Crystal & Space group & Case & Method & Remark & Highest Γ-point phonon frequency [cm⁻¹] & measured \\
\hline
baddeleyite-type TiO$_{2}$ & P2$_{1}$/c, no. 14 & - & GGA-PBE & without LO-TO splitting & 761 & TiO2 (rutile, P42/mnm): highest zone-centre phonon = 826 cm⁻¹ (B2g, highest Raman-active mode) \\
rhombohedral NbHfGe$_{2}$ & R$\bar{3}$m, no. 166 & - & PET-OMat-S (machine-learned potential) & without LO-TO splitting & 251 & - \\
tetragonal Zr$_{2}$TiHfO$_{8}$ & I$\bar{4}$2m, no. 121 & +1.5% biaxial strain in the (110) plane, other dimensions held & GGA-PBE & without LO-TO splitting & 711 & - \\
rhombohedral AlScMgO$_{4}$ & R3m, no. 160 & - & GGA-PBEsol & without LO-TO splitting & 719 & AlScMgO4 (alloy, R-3m): highest zone-centre phonon = 840 cm⁻¹ (polarised Raman scattering) \\
cubic InF$_{3}$ & Pm$\bar{3}$m, no. 221 & on the lattice of ScF3 & GGA-PBE & without LO-TO splitting & 635 & - \\
KPbCl3 & Pm-3m & - & MACE-MPA-0 (machine-learned potential) & without LO-TO splitting & 125 & - \\
trigonal ordered Mg$_{0.5}$Hg$_{0.5}$Se & P3m1, no. 156 & - & vdW-DF-cx & without LO-TO splitting & 271 & - \\
hexagonal SnS & P$\bar{6}$m2, no. 187 & - & MACE-MPA-0 (machine-learned potential) & without LO-TO splitting & 103 & - \\
rhombohedral B$_{6}$P & R$\bar{3}$m, no. 166 & - & GGA-PBEsol & without LO-TO splitting & 1055 & - \\
orthorhombic PbGe$_{7}$ & Pmm2, no. 25 & - & SevenNet-l3i5 (machine-learned potential) & without LO-TO splitting & 226 & - \\
RuO2 & P42/mnm & -1% uniaxial strain along [001] & optB88-vdW & without LO-TO splitting & 695 & unstrained RuO2 (rutile, P42/mnm): highest zone-centre phonon = 716 cm⁻¹ (single crystal, B2g, highest of Raman-active modes only, Raman scattering) \\
MoSe$_{2}$ & - & free-standing 2D crystal & GGA-PBE & without LO-TO splitting & 343 & - \\
Pb2SSe & C2/m & - & DFT-LDA & without LO-TO splitting & 207 & - \\
CuPt-ordered Ga$_{0.5}$In$_{0.5}$As & - & - & GGA-PBE & without LO-TO splitting & 240 & - \\
monoclinic MgGeSi$_{2}$O$_{7}$ & C2, no. 5 & - & rigid-ion Morse (force field) & without LO-TO splitting & 975 & - \\
hexagonal ordered W$_{0.5}$Mo$_{0.5}$S$_{2}$ & P$\bar{6}$m2, no. 187 & - & rVV10 & without LO-TO splitting & 444 & - \\
orthorhombic Tl$_{3}$Zn$_{3}$Nd$_{2}$ & Pmmm, no. 47 & - & PET-OMat-S (machine-learned potential) & without LO-TO splitting & 123 & - \\
orthorhombic RuAsSb & Pmn2$_{1}$, no. 31 & - & r²SCAN & without LO-TO splitting & 280 & - \\
wurtzite CdO & - & +2% biaxial strain in the (0001) plane & WC & without LO-TO splitting & 395 & unstrained CdO (rocksalt, Fm-3m): highest zone-centre phonon = 262 cm⁻¹ (infrared measurements) \\
rhombohedral Sr$_{2}$NF & R$\bar{3}$m, no. 166 & - & GGA-PBE & without LO-TO splitting & 414 & - \\
cubic MgO & Fm$\bar{3}$m, no. 225 & -1.5% uniaxial strain along [110] & GGA-PBE & without LO-TO splitting & 395 & unstrained MgO (rocksalt, Fm-3m): highest zone-centre phonon = 401 cm⁻¹ (powder, IR absorption) \\
Heusler Ru$_{2}$MnSi & - & - & GGA-PBEsol & not the ground state; without LO-TO splitting & 308 & - \\
cubic CdRbBr$_{3}$ & Pm$\bar{3}$m, no. 221 & - & PBE+D3(BJ) & without LO-TO splitting & 162 & - \\
wurtzite GaAs & P63mc & - & GFN1-xTB (tight binding) & without LO-TO splitting & 216 & GaAs (P63mc): highest zone-centre phonon = 267 cm⁻¹ (nanostructure, Raman scattering at room temperature) \\
orthorhombic TiSiS$_{2}$ & Pmm2, no. 25 & - & PBE+D3(BJ) & without LO-TO splitting & 327 & - \\
orthorhombic Ti$_{2}$MoNbSi$_{4}$ & Pmm2, no. 25 & - & PET-MAD-S 1.6 (machine-learned potential) & doubtful: it relaxed to a cell whose proportions differ from the given one's by over 8%; without LO-TO splitting & 422 & - \\
rhombohedral Be$_{3}$CdSSe$_{3}$ & R3m, no. 160 & - & PET-OMAD-S (machine-learned potential) & without LO-TO splitting & 531 & - \\
hexagonal Ga$_{2}$Nb & P6/mmm, no. 191 & - & GGA-PBEsol & without LO-TO splitting & 217 & - \\
alpha′-FeCo & - & +1% biaxial strain in the (001) plane & MEAM (force field) & without LO-TO splitting & 285 & - \\
alpha-LiAlO2 & R-3m & - & r²SCAN+D3(BJ) & doubtful; without LO-TO splitting & 752 & - \\
monoclinic Sn$_{2}$CuAu & C2/m, no. 12 & - & PET-OMAD-S (machine-learned potential) & without LO-TO splitting & 214 & - \\
trigonal Se & P3221 & -0.8% biaxial strain in the (0001) plane & PBE+D3(BJ) & without LO-TO splitting & 201 & unstrained Se (trigonal selenium, P3121): highest zone-centre phonon = 237 cm⁻¹ (single crystal, A1, Raman) \\